Simulation summary

BaHgO2 (space group R-3m, #166), under uniaxial strain of +1.6% in the [1-100] direction | PBE | mean atomic volume: 25.2 Å³ per atom; vs measured: unstrained BaHgO2 (P6322): volume 20.59 Å³/atom (diffraction)
PbSi4Ge5 (space group I-4m2, #119), -1% biaxial strain parallel to (001) | r2SCAN | strain-induced change in total energy: 2.046 meV atom⁻¹ | ⟨σ_∥⟩ (tension positive): -1.444 GPa
colquiriite LiCaAlF6, +2% biaxial strain parallel to (0001) | PBE | strain-induced change in total energy: 2.493 meV atom⁻¹ | ⟨σ_∥⟩ (tension positive): 2.033 GPa
Ti4CN3 (space group Pm-3m, #221), +1% strain along [110], no Poisson relaxation | PET-OMat-S (machine-learned potential) | strain-induced change in total energy: 1.457 meV atom⁻¹ | applied uniaxial stress (σ > 0 for tension): 4.727 GPa
ordered Hf0.5Ti0.5S2 (space group Pc, #7) | PBEsol | hole effective mass (harmonic mean over directions): 0.508 m0
AgAl (space group R-3m, #166) | LDA (remark: doubtful) | average electron speed at the Fermi level: 8.592 10⁵ m/s
Li2MgSnGe2 (space group R3m, #160), -0.8% biaxial strain parallel to (0001) | PET-MAD-S 1.6 (machine-learned potential) | mean atomic volume: 20.8 Å³ per atom
NbNi5O8 (space group C2/m, #12) | PBE+U | lattice parameter a: 10.22 Å | lattice parameter b: 6.181 Å | c-axis lattice parameter: 6.024 Å | cell angle beta (conventional cell): 125.5 degrees
CdZnSe2 (space group P-4m2) | HSE06@PBE | theoretical minimum direct band gap: 1.721 eV; vs measured: CdZnSe2 (alloy, F-43m): band gap 2.1 eV (experimental value quoted from Adachi's 2009 compilation)
Si3Ge2Sn (space group P3m1, #156), under uniaxial strain of -1% in the [0001] direction | PBEsol | DOS near E_F (about ±0.2 eV): 0.075 states/eV per atom
ZrGeSi2O8 (space group P2/m, #10), +2% biaxial strain parallel to (100) | LDA | theoretical minimum direct band gap: 1.317 eV
NaTlMnO4 (space group Cmcm, #63) | r2SCAN | maximum local spin moment: 2.540 Bohr magnetons
Mn5FeSn2 (space group Amm2, #38), -2.4% biaxial strain parallel to (010) | PBE | maximum distance from Fe to its first-shell neighbors: 2.940 Å | lattice strain perpendicular to the (010) planes: 2.195 %
WMoS2Se2 (space group P3m1), +0.75% biaxial strain in the (0001) plane | GFN1-xTB (tight binding) | conduction-band effective mass: 0.91 m0
ZrSnS2Se2 (space group Pm, #6), +3.6% biaxial strain parallel to (100) | HSE06 | theoretical energy band gap: 0.00 eV
willemite-II Si3N4 (space group I-43d), -1.2% biaxial strain in the (111) plane | PBEsol | conduction-band effective mass: 0.59 m0; vs measured: Si3N4 (amorphous): electron mass 0.5 m_e (film, approximate value)
ordered Sn0.5Ge2.5Pb2 (space group I-4, #82) | PBEsol | mean atomic volume: 30.9 Å³ per atom
hexagonal MnTe, under uniaxial strain of -4.5% in the [0001] direction | PBE | average electron speed at the Fermi level: 2.703 10⁵ m/s | maximum local spin moment: 3.935 Bohr magnetons | strain-induced change in total energy: 8.356 meV atom⁻¹ | applied uniaxial stress (σ > 0 for tension): -2.283 GPa; vs measured: unstrained MnTe (NiAs type, P63/mmc): ordered moment 5 μB (for Mn)
FePb2TaO6 (space group Pmm2) | PET-OMat-S (machine-learned potential) | lowest ω_opt(Γ) (< 0 if imaginary): -38.95 cm^-1
Ba2ZrSnO6 (space group P4/mmm, #123), under uniaxial strain of -2% in the [001] direction | PBEsol | lattice parameter a: 4.194 Å | c-axis lattice parameter: 8.113 Å | density ρ: 6.756 g/cc | average nearest-neighbour interatomic distance: 2.227 Å | minimum first-shell distance around Zr: 2.047 Å | maximum distance from Zr to its first-shell neighbors: 2.097 Å
ordered CsPbCl1.5Br1.5 (space group Cm, #8), +1.6% biaxial strain parallel to (100), zero out-of-plane strain | LDA | theoretical minimum direct band gap: 1.675 eV; vs measured: unstrained CsPbCl1.5Br1.5 (alloy, Pnma): band gap 2.72 eV
La2AlRuS6 (space group P4/mmm, #123) | LDA | magnetic moment: 0.12 μ_B/atom
NbP2 (space group I4/mmm) | r2SCAN | mean atomic volume: 14.4 Å³ per atom
huntite-type LaFe3B4O12, -0.75% biaxial strain parallel to (0001) | PBEsol (remark: not the ground state) | mean atomic volume: 10.2 Å³ per atom; vs measured: unstrained LaFe3B4O12 (R32): volume 10.09 Å³/atom (diffraction)